DFT results

At the MS2 level, MoNbSeTe3 (P3m1, trigonal) shows a computed band gap of 0.00 eV.
According to v2-sregTM, barium nickel palladium oxide (Ba2NiPdO6) (P3m1, trigonal) has an average electron effective mass of 3.00 m0.
Experimentally, unstrained KTaO3 (Pm-3m) has a highest zone-centre phonon of 546 cm⁻¹ (single crystal, 300 K, hyper-Raman scattering). At the DFT-r2SCAN level, KTaO3 (Pm-3m) (-1.2% uniaxial strain along [001]) (remark: without LO-TO splitting) shows a highest phonon wavenumber at q = 0 (without LO–TO splitting) of 566 cm⁻¹.
Experimentally, In2Te (phase not stated) has a density of 6.47 g/cm³. At the DFT-r2SCAN level, indium telluride (In2Te) (Cmcm, orthorhombic) shows an a-axis lattice constant of 4.397 angstrom, a b of 13.14 angstrom, a cell parameter along the c axis of 6.375 angstrom, a calculated density of 6.440 g/cm3, a mean distance to the closest neighbouring atom of 3.076 angstrom and a shortest Te nearest-neighbour distance of 3.060 angstrom.
According to rVV10, silver tungsten sulfide (Ag2WS4) (I-42m, tetragonal) (+1% uniaxial strain parallel to [100]) has a computed band gap of 1.25 eV.
According to DFT-r2SCAN, Ba2BN2Br (R-3m, rhombohedral) (remark: without LO-TO splitting) has a highest phonon wavenumber at q = 0 (without LO–TO splitting) of 1737 cm⁻¹.
According to DFT (LDA), KLi2SbSe2S2 (Fmm2) has an ε∞ (isotropic average) of 5.043 and a long-wavelength index of refraction (isotropic average) of 2.246.
At the DFT-PBEsol level, zirconium palladium oxide (ZrPd2O6) (P-31m, trigonal) shows a cell volume per atom of 11.2 Å³ per atom.
At the TASK level, barium copper oxide (BaCu2O2) (I41/amd, tetragonal) shows a computed band gap of 2.12 eV.
According to rev-vdW-DF2, PN (C2/m, monoclinic) has a cell volume per atom of 20.2 Å³ per atom.
At the DFT-HSE06 level, Ti3RuCN (Imm2) (remark: doubtful: it includes the strain energy of another functional's geometry) shows an E_f of -0.83 eV per atom.
At the vdW-DF3-opt1 level, the Mg-Cu-Ga-Al compound Mg3CuGa2Al3 (P-62m, hexagonal) shows a cell volume per atom of 17.2 Å³ per atom.
According to PET-OMat-S (machine-learned potential), the Zr-Au-Ga compound Zr2AuGa (P4/mmm, tetragonal) has a bulk modulus B of 115 GPa.
Measurements on In0.5Al0.5P (zincblende random alloy, F-43m) find a smallest direct gap of 2.6 eV (film, low-temperature optical absorption). According to DFT-PBEsol, indium aluminum phosphide (InAlP2) (Pmm2, orthorhombic) has a computed lowest direct bandgap of 1.365 eV.
At the DFT (LDA) level, Mg2BrI3 (Pm, monoclinic) (-1.5% uniaxial strain parallel to [010]) shows a min. optical phonon freq. at Γ (imag. as negative) of 63.92 cm⁻¹.
According to DFT-r2SCAN, the Nb-W-Mo compound Nb3W2Mo (P2/m, monoclinic) (+2.25% uniaxial strain parallel to [001]) has a distance from tungsten to the furthest atom in its first coordination sphere of 3.310 angstrom and an average lateral strain of -0.799 %.
According to PET-OMAD-S+D3(BJ) (machine-learned potential), Sn2SiS2Se4 (P3m1, trigonal) has an elastic constant C44 of 15.78 GPa and a Poisson's ratio (Hill) of 0.276.
According to WC, the Fe-Ga compound FeGa (Cmcm, orthorhombic) (remark: not the ground state) has a density of states within about 0.2 eV of the Fermi energy of 0.856 states/eV per atom, an average electron speed at the Fermi level of 2.783 10⁵ m/s, a spin polarization ratio near the Fermi energy of -51.51 % and a largest on-site spin moment of 2.002 μ_B.
According to vdW-DF-cx, calcium aluminum fluoride (CaAlF6) (Fm-3m, cubic) (-0.75% uniaxial strain parallel to [111]) has a density of states within about 0.2 eV of the Fermi energy of 1.416 states/eV per atom, an E_strained − E_unstrained of 0.042 meV/atom and a longitudinal stress in uniaxial tension (+) or compression (−) of -0.127 GPa.
According to PET-OMat-S (machine-learned potential), AuRhPt2Ba2B4 (C222, orthorhombic) (remark: without LO-TO splitting) has a highest phonon wavenumber at q = 0 (without LO–TO splitting) of 637 cm⁻¹.
According to SCAN, sodium silver oxide (NaAgO2) (C2/m, monoclinic) has a cell volume per atom of 12.7 Å³ per atom.
At the DFT-PBEsol level, Sr4SnAs (Cmcm) shows a min. optical phonon freq. at Γ (imag. as negative) of -29.06 cm⁻¹.
According to HSEsol, cesium lithium manganese telluride (CsLiMnTe2) (I-4m2, tetragonal) (-0.8% (001) biaxial strain) (remark: not the ground state) has a largest on-site spin moment of 4.611 μ_B, an E_strained − E_unstrained of 0.577 meV/atom and a ⟨σ∥⟩ (tension positive) of -0.366 GPa.
In the lab, CrLaO3 (Pnma) shows a formation enthalpy of -1536 kJ/mol (298.15 K, from solid-state cell emf measured at 875-1175 K). At the DFT-PBEsol level, rhombohedral perovskite CrLaO3 (remark: not the ground state) shows an E_f of -2.82 eV per atom.